Calculated properties

r2SCAN+SOC gives cubic HgMoTa$_{2}$ [No. 225] a cell volume per atom of 17.7 Å^3/atom.
As measured, unstrained Cu2Sb (P4/nmm) has a volume of 16.28 Å³/atom (diffraction). DFT (r2SCAN) predicts that cuprostibite (Cu$_{2}$Sb) (biaxially strained by -0.75% in the (001) plane) has a cell volume per atom of 16.0 Å^3/atom.
DFT (LDA) predicts that trigonal Al$_{2}$InN$_{3}$ [No. 156] has a cell volume per atom of 11.8 Å^3/atom.
PET-OMAD-S (machine-learned potential) predicts that YSc2N3 [Immm] (at 6 GPa) has a cell volume per atom of 11.9 Å^3/atom.
DFT (PBE) predicts that monoclinic NiMnFe$_{2}$B$_{4}$ [No. 6] (remark: doubtful: it includes the strain energy of another functional's geometry) has a formation energy from the elements of -0.32 eV per atom.
DFT (PBEsol) gives monoclinic Sn$_{2}$FeNaO$_{6}$ [No. 15] (biaxially strained by -1.6% in the (001) plane) (remark: not the ground state) a cell volume per atom of 13.7 Å^3/atom.
Experiment gives unstrained Al4C3 (R-3m) a volume of 11.42 Å³/atom (diffraction). revPBE gives rhombohedral Al$_{4}$C$_{3}$ (biaxially strained by +4.5% in the (0001) plane) a cell volume per atom of 12.7 Å^3/atom.
DFT (PBEsol) predicts that SnCsBrI$_{2}$ perovskite [No. 123] has a cell volume per atom of 44.0 Å^3/atom.